Task: estimate the r2SCAN result for SrSiO3 (P4/mnc, No. 128) (spin polarization neglected).
Answer: volume 15.7 Å³ per atom
Experimentally, SrSiO3 (C2/c) has a volume of 14.87 Å³/atom (293 K, diffraction).

Q: What does r2SCAN+U give for orthorhombic La2TiO5?
A: The volume is 15.5 Å³ per atom.
When it is measured, the volume is 15.32 Å³/atom (diffraction).

Q: What does r2SCAN give for Zn3Fe2GeS8 (P-421c)?
A: The volume is 20.6 Å³ per atom.

Q: What does PBEsol give for CoRu2 (P-3m1, No. 164)?
A: The volume is 12.5 Å³ per atom.

Q: What does r2SCAN+rVV10 give for Hf2WO7 (P-1) (no spin)?
A: The volume is 11.9 Å³ per atom.

Q: What does r2SCAN+rVV10 give for Mg2NiP2 (P-3m1, No. 164)?
A: The volume is 16.7 Å³ per atom.

Q: What does r2SCAN+rVV10 give for BiPa2S6 (P-3, No. 147)?
A: The volume is 21.4 Å³ per atom.

Task: estimate the r2SCAN+rVV10 result for Y2PtO5 (Pbam, No. 55).
Answer: volume 11.3 Å³ per atom

Q: What does r2SCAN+rVV10 give for GeWO5 (Ima2, No. 46)?
A: The volume is 13.2 Å³ per atom.

Task: estimate the r2SCAN+rVV10 result for SnS3 (P1, No. 1).
Answer: volume 24.5 Å³ per atom

Task: estimate the r2SCAN result for Cr3GaC (Cmcm, No. 63).
Answer: volume 11.8 Å³ per atom

Q: What does r2SCAN+rVV10 give for Au5SbS4 (P4/mmm)?
A: The volume is 21.1 Å³ per atom.

Task: estimate the r2SCAN result for Co3Ge (Cmcm, No. 63).
Answer: volume 11.3 Å³ per atom

Q: What does r2SCAN+U give for Na9ZnMn2O3F9 (R3m, No. 160)?
A: The volume is 12.4 Å³ per atom.

Q: What does r2SCAN give for V4C3 (I4/mmm, No. 139)?
A: The volume is 10.0 Å³ per atom.

Task: estimate the r2SCAN+rVV10 result for Sc2SbTe5 (C2/m, No. 12).
Answer: volume 31.4 Å³ per atom

Q: What does r2SCAN give for Hf2Mn2AlC3 (P63/mmc)?
A: The volume is 12.2 Å³ per atom.

Q: What does r2SCAN+rVV10 give for AgPSe (Pnma, No. 62)?
A: The volume is 22.4 Å³ per atom.

Task: estimate the r2SCAN result for LaHf4Mo2 (P4/nmm, No. 129).
Answer: volume 21.9 Å³ per atom

Task: estimate the HSE06 result for Fe6WO12 (R-3).
Answer: volume 10.2 Å³ per atom

Q: What does r2SCAN+U give for CuFeIn2O5 (P-6m2)?
A: The volume is 12.7 Å³ per atom.

Q: What does r2SCAN give for BaBiSnF7 (R-3, No. 148)?
A: The volume is 17.1 Å³ per atom.

Q: What does r2SCAN give for La2ZrO5 (R3m)?
A: The volume is 15.0 Å³ per atom.

Q: What does r2SCAN give for π-LuBO3?
A: The volume is 10.5 Å³ per atom.
In the lab, LuBO3 (R-3c) shows a volume of 11.31 Å³/atom (diffraction).

Q: What does r2SCAN+rVV10 give for Ti5As2 (Pnma)?
A: The volume is 16.1 Å³ per atom.

Task: estimate the r2SCAN+rVV10 result for C36N2S5 (C2, No. 5).
Answer: volume 10.8 Å³ per atom

Task: estimate the r2SCAN result for MoFe3Al6Si2 (P4/mmm).
Answer: volume 13.0 Å³ per atom

Task: estimate the r2SCAN+rVV10 result for SnGe2O5 (P21/c, No. 14).
Answer: volume 11.8 Å³ per atom

Task: estimate the r2SCAN result for Cu2SiO3 (C2, No. 5).
Answer: volume 13.1 Å³ per atom

Task: estimate the r2SCAN result for Y3MgSn2 (Pmc21).
Answer: volume 27.5 Å³ per atom

Task: estimate the r2SCAN result for Th3Os2Ga2 (Immm, No. 71).
Answer: volume 22.9 Å³ per atom

Task: estimate the r2SCAN result for TbTiTaN4 (Pnma, No. 62).
Answer: volume 11.5 Å³ per atom